Computed values

DFT-r2SCAN gives GaSi2PO2N4 [P1] a D_calc of 3.42 g/cc, an E_compound − E_competing phases of 48 meV/atom and an energy of cohesion of 5.45 eV/atom. SCAN gives pyrochlore Pb2Rh2O7 a formation energy of -1.10 eV/atom. DFT-HSE06 gives Be1 Hg4 Se5 [I-4] a calculated smallest direct band-gap energy Eg,dir of 0.61 eV. r2SCAN+rVV10 predicts that Ca2 In13 Sb1 [P4/mmm] has a shear modulus of 6 GPa and a Young's modulus of 16 GPa. a learned potential, harmonic, on a structure that the potential relaxed and DFT didn't predicts that CaSiP2 [I-42d] has a minimum optical mode frequency at Γ from a machine-learning force field (MLFF, imaginary modes negative) of 76 cm⁻¹, a maximum phonon frequency at Γ from a machine-learned interatomic potential (no NAC) of 521 cm⁻¹, a lowest vibrational wavenumber among modes that double the unit cell (machine-learned force field, negative when imaginary) of -74 cm⁻¹, a largest imaginary phonon frequency from a machine-learning potential (given as negative, 0 if none) of -74 cm⁻¹ and a maximum phonon frequency (machine-learning potential) of 558 cm⁻¹. time-dependent r2SCAN gives Be2Si3C4 [P-4m2] an energy of the dominant peak in the electron energy-loss spectrum from time-dependent DFT of 22.8 eV. r2SCAN+rVV10, from the Fermi surface gives MgIn3N4 [P-43m] a mean plasma energy ħω_p of 2.89 eV. Boltzmann equation in r2SCAN+U predicts that MgNiO2 [Fd-3m] (temperature: 300) (remark: without scattering by spins) has an isotropically averaged lattice contribution to the thermal conductivity at 300 K (DFT+U, r2SCAN functional) of 24.8 W/(m·K), a lowest directional κL at 300 K (r2SCAN+U, phonon BTE) of 24.84 W/(m·K) and a κL,max/κL,min at 300 K from the r²SCAN+U phonon BTE of 1.00. DFT-PBEsol gives Ir1 Mo6 Si1 [Pm-3] a formation energy of -0.24 eV/atom. DFT-r2SCAN gives a Ge4 Mo1 N14 Th4 Ti1(010) slab [P1] (remark: may be polar) an E_surf of 1.64 J m⁻². r2SCAN, with independent particles gives CuBeSi3 [P3m1] (gap: HSE06, wavelength: 365, period: 100, width: 30, height: 150) a real part of the film's complex refractive index at 365 nm of 4.54 and an extinction coefficient κ of the film at a wavelength of 365 nm of 1.73. full matrix elements in PBEsol, on HSE06's bands gives Th3P4-type Th3As4 (carriers: electrons) an electron mobility calculated with full electron–phonon matrix elements of 540 cm²/(V s). r2SCAN+rVV10 gives Cu1 O3 Pd2 [Cccm] (temperature: 300) (remark: without scattering by spins) a lattice contribution to the thermal conductivity at 300 K, maximized over direction (Boltzmann equation, r2SCAN functional) of 65.97 W/(m·K), a mean κ_lat at 300 K with no phonon–isotope scattering (r2SCAN phonon BTE) of 62.74 W/(m·K), a BTE-calculated LTC along the a axis at 300 K using r2SCAN of 48.65 W/(m·K), a b-axis κl at T = 300 K obtained by solving the BTE with the r²SCAN functional of 65.97 W/(m·K) and a lattice thermal conductivity along the c axis at 300 K (BTE, r2SCAN) of 60.74 W/(m·K). DFT-PBEsol predicts that Bi5 Pd3 Te1 [P3m1] has a net spin moment of 0.00 μB per atom. DFT-r2SCAN predicts that O1 V1 [Pbcm] has a highest magnetic moment on any atom of 1.97 μB, a magnetization of 0.00 T and a min(E_non-FM) − EFM of -501 meV per magnetic atom. As measured, Ru2TiGe (Fm-3m) has a thermal conductivity of 11.2 W/(m K) (polycrystal, 300 K, less the electrons' part, PPMS thermal transport). r2SCAN+rVV10 predicts that Ru2TiGe [P4/mmm] (remark: without scattering by electrons; metallic, and in good metals electrons carry most of the heat; the lattice part leaves out scattering by electrons, so may be too high) has a BTE-calculated LTC along the a axis at 300 K using r2SCAN of 19.28 W/(m·K), a b-axis κl at T = 300 K obtained by solving the BTE with the r²SCAN functional of 19.28 W/(m·K), a lattice thermal conductivity along the c axis at 300 K (BTE, r2SCAN) of 13.96 W/(m·K), a mean κ_lat at 300 K with no phonon–isotope scattering (r2SCAN phonon BTE) of 20.44 W/(m·K) and a lattice contribution to the thermal conductivity at 300 K, maximized over direction (Boltzmann equation, r2SCAN functional) of 19.28 W/(m·K). r2SCAN+U gives Ba8 Ga2 Mg2 O30 Os1 Sr2 Ta2 W3 [Immm] a cell volume per atom of 13.1 Å³ per atom. r2SCAN+rVV10 predicts that Cr1 Cu1 Pb1 S3 [Cmcm] has a cell volume per atom of 18.3 Å³ per atom. DFT-r2SCAN predicts that YMg4Zr4 [I4/mmm] has a bulk modulus B of 55 GPa. DFT-r2SCAN predicts that the (10-11) surface of VMoN2 [P-6m2] has an E_surf of 2.51 J m⁻². r2SCAN+rVV10 predicts that Bi3 In4 Sb1 [P4mm] has a D_calc of 8.32 g/cc, an E_compound − E_competing phases of 55 meV/atom, an energy of cohesion of 2.65 eV/atom and a DOS at the Fermi level of 0.254 per eV per atom. r2SCAN, quasi-harmonic to first order gives B1 O3 Rh1 [P63/m] a thermodynamic Gruneisen parameter γth at T = 300 K from the r2SCAN meta-GGA of 0.54 and a constant-volume thermal pressure coefficient at 300 K from the r2SCAN functional of 1.32 MPa/K. DFT-r2SCAN gives the (121) surface of Mg2SnGeSb4 [I-4] an E_surf of 0.56 J m⁻². DFT-r2SCAN gives the (0001) surface of Li3Mn3Sn2 [P-3m1] an E_surf of 0.50 J m⁻².